Calculations on Sb2Te2Se in #8 with HSE06+D3(BJ) yield a calculated bandgap energy of 0.29 eV. As measured, Sb2Te2Se (alloy, R-3m) has a band gap of 0.24 eV (300 K, infrared transmission).
Calculations on TaPt5(100) surface in #12 (12.6-Å-thick slab) with EAM (force field) yield a surface energy γ of 2.09 J/m^2.
With GAM, we obtain for a neutral Pd-on-vanadium antisite defect in VPd4Cu3 in #51 (32-atom supercell) a density of electronic states g(E) within roughly 0.4 eV on either side of the Fermi level of 0.669 states/eV per atom, a spin polarisation in the vicinity of the Fermi level of 44.70 %, a net spin magnetisation per cell of 5.64 Bohr magnetons and a maximum site-projected spin moment of 1.644 Bohr magnetons.
Calculations on a Cd-on-Al substitution in delta-LiAlO2 (sublattice concentration 1/10) with mBJ yield a net spin magnetisation per cell of 1 Bohr magnetons and a maximum site-projected spin moment of 0.297 Bohr magnetons.
With PET-MAD-S 1.6 (machine-learned potential), we obtain for a neutral Si vacancy in ZrPd2Si2 in I4/mmm (25-atom cell, from the pure elements) a formation enthalpy of 1.79 eV.
With r2SCAN meta-GGA, we obtain for ordered Sn0.5Ge0.5(001) surface in #51 (12.3 Å layer with hydrogen surface passivation) a valence band maximum below the vacuum level of 4.69 eV.
Calculations on TaNbV2O6 in #146 with GGA-PBEsol yield a density of electronic states g(E) within roughly 0.4 eV on either side of the Fermi level of 0.431 states/eV per atom, a spin polarisation in the vicinity of the Fermi level of -3.85 % and a maximum site-projected spin moment of 1.470 Bohr magnetons.
Calculations on a Cu-on-Mg substitution in Mg2LaZn3 in #191 (sublattice concentration 1/12) with optB88-vdW (remark: doubtful: it includes the strain energy of another functional's geometry) yield an energy of substitution of -0.12 eV.